With LDA, we obtain for Ge5C7 (Cm) (-2.4% biaxial strain in the (001) plane) an average volume per atom of 10.3 A^3/atom.
Calculations on RuFe$_{2}$Cr (I$\bar{4}$m2, #119) with PBEsol (remark: doubtful) yield an electronic density of states near the Fermi level (within about 0.2 eV) of 1.013 states/eV per atom, an average v$_{F}$ of 3.445 10⁵ m/s, a spin polarisation near the Fermi level of 13.69 %, a largest local magnetic moment (spin contribution) of 1.624 μ_B and an energy relative to the I4/mmm phase of 4.31 meV atom⁻¹.
Calculations on In$_{2}$C$_{3}$N$_{6}$ (C2/m, #12) with PBEsol yield an electron band mass of 0.59 mₑ.
Calculations on NiAgCo$_{4}$ (P$\bar{6}$m2, #187) with HSE06 yield an electronic density of states near the Fermi level (within about 0.2 eV) of 0.249 states/eV per atom, a spin polarisation near the Fermi level of -14.40 % and a largest local magnetic moment (spin contribution) of 2.276 μ_B.
Calculations on LiAg$_{9}$ (Pmmm, #47) with HSE06 yield a K$_{0}$ of 76 GPa.
Calculations on Cd4SSe2Te (P-4m2) with LDA (remark: doubtful: it includes the strain energy of another functional's geometry) yield a ΔH$_{f}$ of -0.51 eV/atom.
In experiments on C6H12N2O4 (P-1), a = 5.068, b = 5.592, c = 7.247 Å (single crystal, 120 K, single-crystal X-ray diffraction, on the paper's own axes). With HSE06+D3, we obtain for C$_{6}$H$_{12}$N$_{2}$O$_{4}$ (P$\bar{1}$, #2) (external pressure of 1 GPa) an a of 4.928 Å, a unit-cell parameter b of 5.512 Å, a lattice parameter c of 7.114 Å, a D$_{calc}$ of 1.572 g/cm^3, an average nearest-neighbor distance of 1.113 Å and a distance from nitrogen to the closest atom in its first coordination shell of 1.028 Å.
Calculations on LiBa4TaNb2O12 (I4/mmm) (on the lattice of LiSr4TaNb2O12) with GW (G₀W₀@r2SCAN) yield a calculated E$_{g}$ of 4.10 eV.
Calculations on Bi$_{2}$Si$_{3}$S$_{9}$ (P6$_{3}$/m, #176) with rev-vdW-DF2 yield a ΔH$_{f}$ of -0.52 eV/atom.
With r2SCAN-L, we obtain for Mg$_{4}$SrBa$_{3}$ (P4/mmm, #123) (+1.5% [001] uniaxial strain) a calculated E$_{g}$ of 0.00 eV.
With LDA, we obtain for copper zinc germanium sulfide (Cu2ZnGeS4) (Ama2, No. 40) (on the lattice of Cu2ZnSnS4) an electronic density of states near the Fermi level (within about 0.4 eV) of 0.326 states/eV per atom.
Calculations on AgFe2SbTe4 (Aem2) (+2.4% biaxial strain in the (001) plane, other dimensions held) with r²SCAN (remark: doubtful: it relaxed to a cell whose proportions differ from the given one's by over 8%) yield a largest local magnetic moment (spin contribution) of 3.360 μ_B, a strain energy per atom of 8.745 meV atom⁻¹ and an average of the two in-plane principal stresses (tension taken as positive) of 1.777 GPa.
Calculations on AgCoRu$_{6}$ (Pm$\bar{3}$, #200) with r²SCAN yield a ΔH$_{f}$ of 0.59 eV/atom.
Calculations on MgHg3SeTe3 (R3m) with PET-MAD-S 1.6+D3(BJ) (machine-learned potential) yield a Voigt–Reuss–Hill shear modulus of 11.90 GPa, an E$_{VRH}$ of 32.68 GPa, a stiffness matrix element C11 of 63.14 GPa, a stiffness matrix element C12 of 35.08 GPa, a stiffness matrix element C13 of 29.45 GPa and a stiffness matrix element C33 of 70.85 GPa.
With LDA, we obtain for U2TlSe6 (Immm) (+2.4% biaxial strain in the (001) plane) an electronic density of states near the Fermi level (within about 0.2 eV) of 1.778 states/eV per atom, a spin polarisation near the Fermi level of 92.70 % and a largest local magnetic moment (spin contribution) of 1.692 μ_B.
Calculations on Nb$_{4}$Pb$_{2}$Ba$_{3}$O$_{15}$ (P3m1, #156) with TASK (remark: doubtful) yield a hole effective mass (harmonic mean over directions) of 2.168 mₑ.
Calculations on Hg$_{6}$Mg$_{2}$S$_{5}$Se$_{3}$ (P3m1, #156) with HSE06 yield a calculated E$_{g}$ of 0.41 eV.
Calculations on Cd$_{4}$GeSiO$_{8}$ (P2/m, #10) (+0.8% (010) biaxial strain) with r²SCAN yield a calculated direct band gap of 1.268 eV.
With mTASK, we obtain for LaBiIn2O6 (Pmn21) (+1% biaxial strain in the (010) plane) a calculated E$_{g}$ of 4.16 eV.
With LDA, we obtain for BiMgCsCl$_{6}$ (P312, #149) (external pressure of 3 GPa) an average volume per atom of 27.2 A^3/atom.
With r²SCAN, we obtain for NbBiSr$_{2}$O$_{6}$ (C2/m, #12) (at the lattice parameters of Ba$_{2}$BiNbO$_{6}$) a K$_{0}$ of 102 GPa.
With N12, we obtain for Cd$_{2}$PdPt$_{3}$Y$_{2}$ (P3m1, #156) an electronic density of states near the Fermi level (within about 0.2 eV) of 0.414 states/eV per atom.
Calculations on Al$_{2}$Co$_{8}$TiW (P3m1, #156) with PBEsol yield a ΔH$_{f}$ of -0.21 eV/atom.
Experiment gives PbSb2O6 (P-31m) an optical gap of 3.54 eV (taking the edge as indirect, at an unstated temperature, by diffuse reflectance, on a powder). With r²SCAN, we obtain for rosiaite-type lead metaantimonate (-3% (0001) biaxial strain) a calculated E$_{g}$ of 2.98 eV.
Calculations on Nb2MoPt (P4/mmm) with LDA yield an average volume per atom of 16.1 A^3/atom.
With MS-B86bl, we obtain for PdPt$_{2}$Ta (Pmmn, #59) (-1.6% (001) biaxial strain) a calculated E$_{g}$ of 0.00 eV.
Experimentally, unstrained W2C (hexagonal) has a density of 17.13 g/cm³. Experimentally, unstrained W2C (ε-Fe2N type, P-31m) has a = 5.184, c = 4.721 Å (powder, quenched from 2370-2670 K, neutron diffraction). Calculations on W2C (P-31m) (+0.8% uniaxial strain along [0001]) with r²SCAN yield an a of 5.221 Å, a lattice parameter c of 4.786 Å, a D$_{calc}$ of 16.75 g/cm^3, an average nearest-neighbor distance of 2.104 Å, a distance from tungsten to the closest atom in its first coordination shell of 2.099 Å and a longest W–X distance (X = first-shell neighbor) of 2.121 Å.
Calculations on BaZnGa2Ge (I-4m2) with PBEsol yield an average volume per atom of 21.5 A^3/atom.
With r2SCAN+D3(BJ)-ATM, we obtain for C$_{18}$H$_{12}$N$_{2}$S$_{2}$ (P$\bar{1}$, #2) (external pressure of 4 GPa) an average volume per atom of 8.9 A^3/atom.
With HSE06, we obtain for In4GaP2As3 (Cm) a calculated direct band gap of 0.759 eV.
With PBEsol, we obtain for Au$_{2}$Nb (P6/mmm, #191) (-3% (11$\bar{2}$0) biaxial strain) (remark: doubtful) an average v$_{F}$ of 5.834 10⁵ m/s.
With SevenNet-l3i5 (machine-learned potential), we obtain for Al$_{2}$V$_{5}$C$_{3}$ (R$\bar{3}$m, #166) (+1.5% [1$\bar{1}$00]/[11$\bar{2}$0] shear strain) a strain energy per atom of 0.544 meV atom⁻¹ and a shear stress of 1.011 GPa.